Calculated properties

DFT-HSE06 run on h-MgO, -1.5% biaxial strain in the (11-20) plane finished: average volume per atom = 10.8 Å³/atom [experiment: unstrained MgO (Fm-3m): volume 9.34 Å³/atom (diffraction)]